Simulation summary

With SevenNet-l3i5 (machine-learned potential), we obtain for MgCdAl4O8 in No. 216 a VRH shear modulus G of 74.97 GPa, a Hill-averaged Young's modulus of 197.9 GPa, an elastic stiffness constant C11 of 240.7 GPa, an elastic stiffness constant C12 of 154.5 GPa, an elastic stiffness constant C44 of 108.6 GPa and a Poisson's ratio (Voigt–Reuss–Hill average) of 0.320.

Calculations on HfGeO4 in No. 30 with GGA-PBE yield a total (electronic + ionic) dielectric constant of 23.2.

Calculations on InGaN2 in P3m1 (+2% biaxial strain in the (10-10) plane) with GW (G0W0@PBE) yield a calculated band gap E_g of 0.47 eV. Experimentally, In0.5Ga0.5N (alloy, wurtzite, P63mc) has a band gap of 1.75 eV (film, 295 K, optical absorption).

With GGA-PBE, we obtain for alpha-MnTe a total magnetic moment per atom of 0.00 Bohr magnetons per atom.

With GGA-PBEsol, we obtain for NbMoSe4 in P-6m2 a density of states N(E) averaged over approximately E_F ± 0.2 eV of 0.482 states/eV per atom.

With GFN1-xTB (tight binding), we obtain for Ti2AlO4 in No. 227 a cell volume per atom of 9.4 Å³/atom.

With PET-OMAD-S+D3(BJ) (machine-learned potential), we obtain for Y2ScInN4 in No. 139 (under biaxial strain of -1% in the (110) plane) an energy relative to the unstrained structure of 3.038 meV per atom and a mean in-plane normal stress in the tension-positive convention of -3.783 GPa.

With GGA-PBEsol, we obtain for ordered BaTe0.75Se0.25 in No. 221 a frequency of the lowest Γ-point optical mode (negative values denote imaginary frequencies) of 41.15 cm-1, a direction-averaged optical dielectric constant of 6.141, a directionally averaged long-wavelength refractive index of 2.478 and a birefringence n_∥ − n_⊥ relative to the optic axis of 0.000.

Calculations on NbAs2 in I4/mmm with GGA-PBEsol yield a cell volume per atom of 16.3 Å³/atom. Measurements on NbAs2 (C2/m) find a volume of 18.01 Å³/atom (295 K, diffraction).

Calculations on TiMo in No. 65 (+1% biaxial strain parallel to (001), zero out-of-plane strain) with EAM (force field) (remark: doubtful: it relaxed to a cell whose proportions differ from the given one's by over 8%) yield an energy relative to the unstrained structure of 4.078 meV per atom and a mean in-plane normal stress in the tension-positive convention of 3.867 GPa.

Calculations on ordered Si2.5Ge0.5C2 in No. 82 (under biaxial strain of +1% in the (001) plane) with GGA-PBE yield a frequency of the lowest Γ-point optical mode (negative values denote imaginary frequencies) of 218.1 cm-1.

Calculations on La2O2Te in No. 139 (under biaxial strain of +2% in the (001) plane) with GW (G0W0@PBEsol) yield a calculated band gap E_g of 3.11 eV.

Calculations on Ag2P in No. 191 with r²SCAN yield a formation energy from the elements of 0.46 eV per atom.

Calculations on ordered W0.5Mo0.5Se2 in No. 51 with PBE+D3(BJ) (remark: doubtful) yield a direction-averaged optical dielectric constant of 13.71 and a directionally averaged long-wavelength refractive index of 3.703.

With GGA-PBE, we obtain for Pt2CoNiSi4 in No. 6 a formation energy from the elements of -0.60 eV per atom.

Calculations on In4Si3O12 in I-43d with GGA-PBE yield a formation energy from the elements of -1.98 eV per atom.